Computed values

monoclinic yttrium scandium oxide YSc$_3$O$_8$ (#8) by SevenNet-l3i5 (machine-learned potential) → cell volume per atom 11.5 A^3/atom
V2Zn2C (R-3m) by optB86b-vdW → cell volume per atom 12.5 A^3/atom
monoclinic indium gallium aluminum phosphide In$_2$GaAlP$_4$ (#8) by PBEsol → cell volume per atom 22.8 A^3/atom
Pb4Bi2O (I4/mmm) by MACE-MPA-0 (machine-learned potential) → cell volume per atom 30.0 A^3/atom
tetragonal MnPtAg intermetallic (#107) by HSE06 → cell volume per atom 16.3 A^3/atom
TiTaGe (I4/mmm) by AM05 → cell volume per atom 16.6 A^3/atom
MnWV4 (I-4m2) by PBEsol → cell volume per atom 13.4 A^3/atom
orthorhombic cobalt nickel silicide CoNiSi$_2$ (#26) by r2SCAN → cell volume per atom 11.7 A^3/atom
Ba3Zn2As4 (C2/m) by HSE06 → cell volume per atom 28.2 A^3/atom; vs measured: volume 28.08 Å³/atom (296 K, diffraction)
orthorhombic SnPbSi$_2$O$_8$ (#65) by SCAN → cell volume per atom 10.3 A^3/atom
trigonal Mg$_2$Cd$_2$SSe$_3$ (#156), ε$_{biax}$ = +2% in the (11$\bar{2}$0) plane by PET-MAD-S 1.6+D3(BJ) (machine-learned potential) → cell volume per atom 26.7 A^3/atom
LaInTe2 (R3m), +2% uniaxial strain along [11-20] by PET-MAD-S 1.6 (machine-learned potential) → cell volume per atom 38.7 A^3/atom
tetragonal Ni$_3$Ga$_2$In intermetallic (#123) by r2SCAN+rVV10 → cell volume per atom 12.9 A^3/atom
rhombohedral potassium tantalate (#148) by PET-OMat-S (machine-learned potential) → cell volume per atom 15.8 A^3/atom; vs measured: KTaO3 (Pm-3m): volume 12.69 Å³/atom (298 K, diffraction)
Sc3VO4Br4 (Fmm2), at 3 GPa by HSE06+D3(BJ) → cell volume per atom 17.9 A^3/atom
InAl2P2As (I-4m2), -4.5% biaxial strain in the (110) plane by HSE06 → cell volume per atom 21.8 A^3/atom
monoclinic Ba$_2$Ca$_2$Ag$_4$As$_3$P (#8) by PET-MAD-S 1.6 (machine-learned potential) → cell volume per atom 24.5 A^3/atom
orthorhombic yttrium manganese ruthenium germanide YMnRuGe$_2$ (#22) by PET-OMat-S (machine-learned potential) → cell volume per atom 17.5 A^3/atom
orthorhombic yttrium ruthenium silicide Y$_2$RuSi (#38) by vdW-DF3-opt2 → cell volume per atom 21.4 A^3/atom
wurtzite cadmium telluride by AM05 → cell volume per atom 34.9 A^3/atom; vs measured: CdTe (F-43m): volume 34.01 Å³/atom (diffraction)
chalcopyrite zinc tin arsenide by HSE06 → cell volume per atom 25.5 A^3/atom; vs measured: volume 25.04 Å³/atom (diffraction)
orthorhombic titanium aluminum silicide TiAl$_2$Si (#63) by PET-MAD-S 1.6 (machine-learned potential) → cell volume per atom 15.3 A^3/atom
Ba2Ca4P2SbAs (I4mm) by r2SCAN-L → cell volume per atom 36.9 A^3/atom
tetragonal Hf$_3$TiMo$_2$Pt$_2$ intermetallic (#107) by r2SCAN → cell volume per atom 17.5 A^3/atom